Computed values

Calculations on O8 Si1 Te2 (P1̄, #2) with DFT-HSE06 yield a calculated direct band gap of 3.63 eV and a D_calc of 4.95 g/cm³.
With DFT-PBEsol, we obtain for Al2 Hf1 Ti3 W2 (Pn3̄m, #224) a bulk modulus B of 164 GPa.
With DFT-r2SCAN, we obtain for Cu2 S2 Sr1(011̄3) (P3̄m1, #164) a γ_surf of 0.45 J/m2.
Calculations on NaInTe2 (I-42d) with r2SCAN+rVV10 yield a shear modulus G of 5 GPa and a Young's modulus (Y) of 14 GPa.
With DFT-r2SCAN, we obtain for Ba1 N8 Si2 Sr2 Ta2 (Pca2₁, #29) (temperature: 300) a proportion of heat-carrying phonon scattering due to four-phonon interactions in an r2SCAN BTE calculation at 300 K of 22.9 % and a mean free path above which phonons carry half of the heat at 300 K (Boltzmann transport, r²SCAN) of 3.3 nm.
With r2SCAN+rVV10, we obtain for Ag2SiS3 (Cmc21) a bulk modulus B of 58 GPa.
Calculations on Mn3ScO6 (Ia-3) with DFT-r2SCAN yield a net magnetic moment μ of 0.00 μ_B/atom.
Calculations on F17 H8 Li8 Mg6 Rb5 (Amm2, #38) with r2SCAN+rVV10 yield a shear modulus G of 47 GPa and a Young's modulus (Y) of 113 GPa.
Calculations on Ca2 F2 O2 (C2/m, #12) with r2SCAN+rVV10 yield a shear modulus G of 46 GPa and a Young's modulus (Y) of 118 GPa.
Calculations on alpha-PbO2-type GeO2 (Pbcn) with DFT-PBEsol yield a D_calc of 6.27 g/cm³ and a decomposition energy (negative if stable) of 33 meV atom⁻¹. In experiments on GeO2 (phase not stated), the density is 4.228 g/cm³ (298 K).
Calculations on Ca3 O7 Ti2 (Pnma, #62) with DFT-r2SCAN yield a calculated direct band gap of 2.92 eV. When Ca3 O7 Ti2 (Cmc21) is measured, the band gap is 3.94 eV (single crystal, 300 K, optical absorption).
Calculations on La1 O6 Sb1 Si1 (P6₃22, #182) with r2SCAN, at 300 K with vibrations yield a phonon-corrected volume V at 300 K from the r2SCAN meta-GGA of 12.71 Å³/atom.
With evGW0 from r2SCAN, we obtain for S1 Si8 Zn1 (R3m, #160) a minimum direct band gap (evGW0) of 1.74 eV.
Calculations on TaVNiB2 (Imm2) with DFT-r2SCAN yield a bulk modulus B of 282 GPa.
Calculations on Al5 Li6 Nb1 O12 (R3m, #160) with DFT-r2SCAN yield a net magnetic moment μ of 0.00 μ_B/atom.
Calculations on Cu2 Ta1 Te4 Tl1 (C2, #5) (temperature: 600, bands: hse06, carriers: holes, doping: 19) with AMSET without the carriers' screening of phonons (r2SCAN's bands fitted to HSE06's, with spin-orbit coupling) yield an AMSET hole drift mobility at T = 600 K of 6 cm² V⁻¹ s⁻¹, a hole mobility μ_h at 600 K along the second-highest-mobility axis (AMSET) of 7 cm² V⁻¹ s⁻¹, a fraction of hole scattering due to polar phonons in the pure crystal at 600 K of 98 %, a polar optical phonon scattering rate of holes in the pure crystal at 600 K of 280.9 per ps, a μ_h (p = 10¹⁹ cm⁻³, 600 K, AMSET) of 6 cm² V⁻¹ s⁻¹ and an AMSET electrical conductivity at 600 K for a hole concentration of 10¹⁹ cm⁻³ of 9 S/cm.
With DFT-r2SCAN, we obtain for Cd1 Hg1 S4 Zn2 (I4̄2m, #121) a vertical energy gap from the conduction band edge to the next band up of 2.55 eV, a minimum splitting between the top two valence bands near the VBM of 0.00 eV, a lowest hole effective mass in any crystal direction of 0.65 m₀, an effective hole mass m_h* along the direction of largest mass of 0.80 m₀, an energy separation between the VBM and the opposite-spin valence band edge of 0.00 eV and a VB1–VB2 splitting at the VBM of 0.00 eV.
With DFT-r2SCAN, we obtain for O12 Sr4 Ta3 V1 (R3̄, #148) a photon-energy span of the optically clear window above the lowest-lying plasmon mode of 0.00 eV, a spectral bandwidth of optical hyperbolicity of 0.32 eV, a CIELAB chroma of 26, a perceptual lightness L* of 37, an a* (+ red, − green) of 17 and a color coordinate b* of 19.
With DFT-r2SCAN, we obtain for Ac2 S2 Te3 (Cmcm, #63) (wavelength: 633, thickness: 10) a color coordinate b* of 32, a CIELAB chroma of 32, a solar absorptance α_s (flat surface) of 39 %, a luminous transmittance in daylight (10 nm film) of 86 %, a spectral bandwidth of optical hyperbolicity of 2.27 eV and an absolute reflectance anisotropy between polarizations at 633 nm of 66 points.
Calculations on F4 Fe1 (I4₁/a, #88) with DFT-HSE06 yield a calculated direct band gap of 3.57 eV, a D_calc of 3.15 g/cm³ and a decomposition energy (negative if stable) of 85 meV atom⁻¹.
Calculations on C1 Cd1 N2 (R3̄m, #166) with AMSET (on r2SCAN's bands) yield an electron drift mobility in the photodiode of 18.6 cm² V⁻¹ s⁻¹ and a photodiode hole mobility μ_h of 10.3 cm² V⁻¹ s⁻¹.
Calculations on Mg3 Pd4 Ta3 (P4/mmm, #123) with DFT-PBEsol yield a bulk modulus B of 135 GPa.
Calculations on Bi17 K15 O32 (C2, #5) with r2SCAN+rVV10 yield a highest pure quadrupole resonance frequency of bismuth-209 of 317.7 MHz.
Calculations on Ca5AsS4 (I4/m) with r2SCAN+rVV10 yield a plasma energy along the a direction of 0.92 eV, a plasma frequency along the b axis of 0.92 eV, a ħω_p,c of 1.91 eV and a largest principal plasma frequency of 1.91 eV.